r2SCAN+U run on MnCaB2O5 (P2_1/c) finished: volume = 10.9 Å^3/atom [measured: volume 10.90 Å³/atom (diffraction)]
DFT-r2SCAN run on fcc Ca (Fm-3m), (331) surface finished: work function = 2.86 eV [measured: Ca (Fm-3m): work function 2.8 eV (polycrystal)]